DFT results

compound, symmetry, case, functional, result, experimental value
CuAlS₂, "Amm2, no. 38", -, rev-vdW-DF2, "near-Fermi-level density of states (DOS, window half-width ≈ 0.2 eV) 0.167 states/eV per atom; average electron speed at the Fermi level 8.501 10⁵ m/s", -
karrooite (MgTi₂O₅), -, -, PBE, heat of formation -3.01 eV per atom, "formation enthalpy = -2509 kJ/mol (298 K, NIST-JANAF thermochemical tables)"
permingeatite (Cu₃SbSe₄), -, +1% biaxial strain in the (001) plane, PBE, calculated VBM–CBM gap 0.00 eV, unstrained Cu3SbSe4 (I-42m): band gap = 0.31 eV
rock-salt SrTe, "Fm3̄m, no. 225", -1.6% biaxial strain in the (001) plane, r2SCAN, wavenumber of the lowest-lying optical phonon at the Brillouin zone centre (negative if imaginary) 110.6 cm^-1, -